Q: What does GGA-PBEsol give for Mo3B [Cmcm]?
A: The D(E) averaged from about 0.2 eV below to about 0.2 eV above EF is 0.662 states/eV per atom.

Q: What does GGA-PBE give for a sheet of HfS2?
A: The valence band maximum below the vacuum level is 6.40 eV.

Task: estimate the DFT-LDA result for InGaAl₂O₆ [Cm] (under biaxial strain of +0.5% in the (001) plane).
Answer: length of lattice vector a 11.42 Å, unit cell dimension b 2.999 Å, c lattice constant 6.152 Å, theoretical density 5.467 g cm⁻³, average nearest-neighbor distance ⟨dNN⟩ 1.868 Å and shortest center-to-vertex distance in the O coordination polyhedron 1.743 Å

Task: estimate the GGA-PBEsol result for VRuSi [F-43m].
Answer: D(E) averaged from about 0.2 eV below to about 0.2 eV above EF 1.482 states/eV per atom, mean Fermi velocity ⟨vF⟩ 2.315 10⁵ m/s, shear modulus (VRH average) 39.28 GPa, Hill-averaged Young's modulus 110.6 GPa, single-crystal elastic constant C11 238.6 GPa and single-crystal elastic constant C12 179.3 GPa

Q: What does TPSS give for MgScGaO4 [R3m] (+4.5% uniaxial strain along [0001])?
A: The hole effective mass (harmonic mean over directions) is 2.721 m_e.

Task: estimate the MACE-MPA-0 (machine-learned potential) result for MgCd₂S₂Se [P3m1] (under biaxial strain of -2.4% in the (11-20) plane) (remark: without LO-TO splitting).
Answer: top zone-centre optical mode 335 cm^-1

Q: What does DFT-LDA give for NbS₂ [R3m] (at 8 GPa)?
A: The D(E) averaged from about 0.2 eV below to about 0.2 eV above EF is 0.778 states/eV per atom and the mean Fermi velocity ⟨vF⟩ is 2.892 10⁵ m/s.

Task: estimate the GGA-PBEsol result for TiSiO4 [P-3m1].
Answer: hole effective mass (harmonic mean over directions) 1.141 m_e

Task: estimate the PBEsol+D3(BJ) result for PbHgTe₂ [P4/mmm] (remark: doubtful).
Answer: D(E) averaged from about 0.2 eV below to about 0.2 eV above EF 0.506 states/eV per atom and mean Fermi velocity ⟨vF⟩ 5.035 10⁵ m/s

Task: estimate the r²SCAN+rVV10 result for ordered WSe₀.₅Te₁.₅ [P3m1] (ordered P3m1 structure with 7% unlike-atom pairs).
Answer: computed E_gap 0.85 eV

Q: What does GGA-PBEsol give for rock-salt BaSe [Fm-3m]?
A: The length of lattice vector a is 6.550 Å, the theoretical density is 5.113 g cm⁻³ and the average nearest-neighbor distance ⟨dNN⟩ is 3.275 Å.
Experiment gives it a = 6.595 Å (quoted experimental value) and a density of 5.02 g/cm³ (cubic, 298 K).

Q: What does GGA-PBEsol give for Sr₂ZrSnO₆ [I4/m] (remark: doubtful)?
A: The hole effective mass (harmonic mean over directions) is 2.362 m_e.